First-principles data

Formula  Space group  System  Theory  Remark  Result  measured
tetragonal Ru₄ZrSi₃  P4/mmm  -  r²SCAN  -  density of states within about 0.2 eV of the Fermi level 0.200 states/eV per atom  -
Ti2NiB2  P4/mbm  on the lattice of Ti2RuB2  HSE  -  calculated band gap 0.00 eV  -
Sr3LaO4  C2/m  -  r²SCAN  -  density of states within about 0.4 eV of the Fermi level 0.223 states/eV per atom; highest zone-centre vibration of the computed cell 378.0 cm⁻¹  -
orthorhombic ordered In₀.₇₅Ga₀.₂₅As  Pmm2  -  r²SCAN  -  volume 27.0 Å³/atom  -
tetragonal Mg₄Sb₂O  I4/mmm  using the Mg₄Bi₂O cell parameters  r2SCANh  -  calculated smallest direct gap 1.632 eV  -
monoclinic In₂Ge₂ScGaSe₆  C2  -  PET-MAD-S 1.6 (machine-learned potential)  -  formation energy -0.64 eV/atom  -
rhombohedral Ti₂CAs  R3m  -  GGA-PBEsol  -  volume 12.9 Å³/atom  -
hexagonal SnCo  P6₃/mmc  -  HSE  -  volume 16.4 Å³/atom  -
rhombohedral SnPb₃Se₃Te  R3m  (0001) biaxial strain, ε = -2%  r²SCAN  doubtful: two programs disagree under PBEsol  shortest distance from Pb to its first shell of neighbours 2.984 Å; longest distance from Pb to its first shell of neighbours 3.322 Å  -
orthorhombic W₄Si₃C  Fmm2  -  AM05  doubtful: it includes the strain energy of another functional's geometry  energy of mixing from WC and WSi in the P-6m2 structure 265.4 meV/atom  -
tetragonal BiInScO₂  I4mm  (001) biaxial strain, ε = -2.4%  GGA-PBEsol  -  density of states within about 0.2 eV of the Fermi level 0.206 states/eV per atom; energy relative to the unstrained cell 13.11 meV/atom; mean in-plane stress, positive in tension -5.101 GPa  -
cubic AgPt₇  Fm3̄m  -  AM05  doubtful  density of states within about 0.2 eV of the Fermi level 1.304 states/eV per atom  -
tetragonal Ga₃AgAs₂Se₂  P4̄m2  -  r²SCAN  -  mean electron effective mass 0.06 m_e  -
rhombohedral ReRbCl₆  R3̄  using the CsReCl₆ cell parameters  PET-OMat-S (machine-learned potential)  -  lowest optical phonon at the zone centre (negative if imaginary) 18.02 cm⁻¹  -
monoclinic Mg₂SrBa₂Sb₄  C2/m  using the Ba₂SrMg₂As₄ cell parameters  GGA-PBEsol  -  lowest optical phonon at the zone centre (negative if imaginary) 67.81 cm⁻¹  -
orthorhombic Sn₂BaO₃  Imma  -  GGA-PBEsol  doubtful  mean electronic relative permittivity 6.459; long-wavelength refractive index (mean over directions) 2.541  -
tetragonal CuBiSeO  P4/nmm  biaxially strained by +1.5% in the (001) plane, cell otherwise fixed  r²SCAN  -  calculated band gap 0.36 eV  unstrained CuBiSeO (P4/nmm): band gap 0.82 eV (powder, infrared diffuse reflectance)
tetragonal In₅IrZr  P4/mmm  -  HSE03  -  density of states within about 0.2 eV of the Fermi level 0.377 states/eV per atom  -
rhombohedral TaAgF₆  R3̄m  -  rSCAN  -  calculated band gap 4.04 eV  -
BeZn3O4  I-42m  -  r²SCAN  -  lowest optical phonon at the zone centre (negative if imaginary) 144.8 cm⁻¹  -
Mg2Cu3Sb  R-3m  -  HISS  -  density of states within about 0.2 eV of the Fermi level 0.232 states/eV per atom  -
cubic BiSnAg₄  F4̄3m  -  HSE  -  volume 21.4 Å³/atom  -
Cs2Al2As2S  C2/m  at 4 GPa  r²SCAN  without LO-TO splitting  highest zone-center phonon frequency 460 cm-1  -
rhombohedral HfZnN₂  R3̄m  -  r2SCANh  -  volume 11.0 Å³/atom  -
cubic ordered Mg₀.₅Cd₀.₅Cu  Fm3̄m  -  LDA  without LO-TO splitting  highest zone-center phonon frequency 265 cm-1  -
NiIn4  Pm-3m  -  HSEsol  -  calculated band gap 0.00 eV  -
orthorhombic SeO₂  Pmc2₁  +1% [010] uniaxial strain  r2SCAN+D3(BJ)  -  volume 14.2 Å³/atom  unstrained SeO2 (P42/mbc): volume 14.65 Å³/atom (173 K, diffraction)
orthorhombic GaTeS  Cmcm  at 4.5 GPa  GGA-PBEsol  -  density of states within about 0.2 eV of the Fermi level 0.306 states/eV per atom  -
BaY2ZnSe5  I4/mcm  on the lattice of BaLa2ZnSe5  GGA-PBEsol  -  calculated band gap 0.62 eV  -
In3Al2P2Sb3  R3m  -  r²SCAN  -  lowest optical phonon at the zone centre (negative if imaginary) 27.96 cm⁻¹  -
SrCuSb  P-6m2  -  HSE  -  calculated band gap 0.00 eV  -
hexagonal GaAgHf  P6̄m2  -  rev-vdW-DF2  -  volume 18.1 Å³/atom  -